Crystal	Symmetry	Case	Functional	Calculated minimum direct band gap [eV]	experiment
monoclinic Gd2MoO6	-	-	HSE06	3.46	band gap = 3.28 eV (powder, absorption edge from reflection spectrum)
CsThPa2O3N3	C2/m	-	HSE06	2.76	-
V2O5	P4/n	no spin	r²SCAN+U	1.63	V2O5 (Pmmn): smallest direct gap = 2.3 eV (powder, diffuse reflectance)
RbBaTaO4	P4/nmm	-	HSE06	3.76	-